Simulation summary

formula & symmetry & case & experiment & theory & remark & result \\
\hline
cubic Li3VS4 & P-43m, No. 215 & - & - & PBEsol & - & ν_VRH 0.287; polycrystalline longitudinal sound velocity 3.562 km/s; transverse elastic wave velocity in the polycrystal 1.946 km/s; Debye temperature (elastic) 219.4 K \\
tetragonal ordered Sn0.25Si0.25Ge0.5 & P-4m2, No. 115 & - & - & PBE & - & atomic volume 25.7 A^3/atom \\
Ag2FBr & Amm2 & at 12 GPa & - & PBEsol & - & unit-cell parameter a 3.834 Å; lattice parameter c 9.260 Å; density 8.262 g/cm³; mean nearest-neighbour distance 2.417 Å; shortest F–neighbor distance in the first coordination shell 2.299 Å; maximum first-shell bond length around fluorine 2.934 Å \\
ordered WS1.5Se0.5 & - & freestanding sheet, uniaxial strain of +1.5% parallel to the shortest primitive vector & - & PW91 & doubtful & E_vac − E_VBM 5.46 eV \\
TiReS3Te & P3m1 & - & - & r2SCAN & - & DOS within ~0.2 eV of E_F 0.680 states/eV per atom \\
rhombohedral PtSiCSn & R3m, No. 160 & - & - & optB88-vdW & without LO-TO splitting & top zone-centre optical mode 754 1/cm \\
MnP-type PtGe & Pnma, No. 62 & - & formation enthalpy = -91 kJ/mol (by direct synthesis calorimetry) & PBE & - & formation energy per atom -0.46 eV/atom \\
monoclinic ScGaAl2N4 & Cm, No. 8 & biaxial ε_∥ = +2.4%, (010) plane & - & PBE & - & frequency of the lowest Γ-point optical mode (negative values denote imaginary frequencies) 167.5 1/cm; relative permittivity ε_r (electronic contribution, averaged over directions) 5.671; isotropically averaged refractive index n(λ → ∞) 2.381 \\
NaSi2N3 & Cmc21 & - & volume = 10.59 Å³/atom (293 K, diffraction) & LDA & - & atomic volume 10.3 A^3/atom \\
2H-SiC & P63mc & -1.5% uniaxial strain along [0001], other dimensions held & unstrained SiC (2H, P63mc): band gap = 3.3 eV (298 K, indirect, approximate) & rSCAN & - & calculated bandgap energy 2.76 eV \\
rocksalt ZrN & - & - & a = 4.585 Å (rocksalt, diffraction), density = 7.09 g/cm³ (cubic, 298 K) & PBEsol & - & unit-cell parameter a 4.555 Å; density 7.398 g/cm³; mean nearest-neighbour distance 2.277 Å; shortest N–neighbor distance in the first coordination shell 2.277 Å; maximum first-shell bond length around nitrogen 2.277 Å \\
trigonal RhCo & P3m1, No. 156 & - & - & LDA & - & net magnetic moment μ 0.95 Bohr magnetons per atom \\
rhombohedral Cd2PbGeO6 & R3, No. 146 & - & - & LAK & - & electron effective mass m* 0.17 m_e \\
monoclinic Co3Ni3Sn4TeS3 & Cm, No. 8 & uniaxial [010] strain of -2.4% & - & PBEsol & - & maximum first-shell bond length around tin 3.308 Å; avg. transverse strain ε_T 0.703 % \\
2H-TaS2 & - & - & plasma energy = 2.98 eV (roughly, in the basal plane, from the integrated optical conductivity, on a single crystal), plasma energy = 2.98 eV (single crystal, in the basal plane, in-plane reflectivity) & PBE+D3(BJ) & - & DOS within ~0.2 eV of E_F 0.739 states/eV per atom; unscreened plasma energy averaged over polarisation directions 3.172 eV; basal-plane Drude plasma energy ħω_p 3.742 eV; unscreened plasma frequency along c 1.478 eV; bulk resistivity × MFP, directional mean 15.47 10⁻¹⁶ Ω m²; ab-plane ρ × λ 11.08 10⁻¹⁶ Ω m² \\
rhombohedral HgGaSSe & R3m, No. 160 & - & - & rev-vdW-DF2 & - & DOS within ~0.2 eV of E_F 0.569 states/eV per atom \\
monoclinic PdRuSi2 & P21/m, No. 11 & biaxial ε_∥ = -1%, (001) plane & - & MACE-MPA-0 (machine-learned potential) & - & atomic volume 14.0 A^3/atom \\
monoclinic ordered Sn0.4Ge0.6 & Cm, No. 8 & under biaxial strain of +2.25% in the (001) plane, other dimensions fixed & - & GFN1-xTB (tight binding) & - & E_strain 12.43 meV/atom; average of the two in-plane principal stresses (tension taken as positive) 3.037 GPa \\
trigonal Cs5RbBr6 & P-3m1, No. 164 & - & - & PBEsol & - & K_0 13 GPa \\
cubic Te & Pm-3m, No. 221 & - & - & PBE+D3 & - & DOS within ~0.4 eV of E_F 0.572 states/eV per atom; energy relative to the P3121 phase 26.51 meV/atom \\
triclinic H2SeO3 & P1, No. 1 & P = 4 GPa & - & GLLB-SC & doubtful: the k-points may have missed a band edge, or a crossing of bands & electron effective mass m* 1.17 m_e \\
orthorhombic ZrNbTi2Si4 & Pmm2, No. 25 & P = 10 GPa & - & LDA & - & DOS within ~0.2 eV of E_F 0.518 states/eV per atom \\
trigonal Zn6SeTe5 & P3m1, No. 156 & - & - & Stillinger-Weber (force field) & - & K_0 59 GPa \\
Cd3MnS4 & Pmm2 & - & - & MACE-MPA-0 (machine-learned potential) & - & Debye temperature (elastic) 212.7 K \\
trigonal Ta3Cr3C4 & P3m1, No. 156 & - & - & PBE & - & net magnetic moment μ 0.20 Bohr magnetons per atom \\
monoclinic ordered Ge1.5Si1.5N4 & Pm, No. 6 & uniaxial [100] strain of +0.75% & - & LDA & - & calculated min. direct gap 3.453 eV \\
monoclinic BaCuNiF7 & C2, No. 5 & - & - & PBE+U & - & unit-cell parameter a 10.85 Å; cell parameter along the b axis 9.928 Å; lattice parameter c 5.577 Å; conventional unit-cell parameter β 117.3 deg \\
InAlGe & P63/mmc & - & - & PBEsol & - & frequency of the lowest Γ-point optical mode (negative values denote imaginary frequencies) -97.63 1/cm \\
orthorhombic TiPdGe2 & Pmn21, No. 31 & under +1.12% shear between [001] and [100] & - & PBEsol & - & mean nearest-neighbour distance 2.564 Å; shortest Ti–neighbor distance in the first coordination shell 2.606 Å; maximum first-shell bond length around titanium 2.680 Å \\
Ti2Te3 & P-31c & -0.8% uniaxial strain along [0001] & - & LDA & - & DOS within ~0.4 eV of E_F 0.809 states/eV per atom \\
tetragonal Pb2SnTiO6 & I4mm, No. 107 & - & - & MACE-MPA-0 (machine-learned potential) & without LO-TO splitting & top zone-centre optical mode 777 1/cm \\
cubic WRu & Fd-3m, No. 227 & - & - & r2SCAN & - & DOS within ~0.4 eV of E_F 0.735 states/eV per atom; energy relative to the R-3m ordering -14.11 meV/atom \\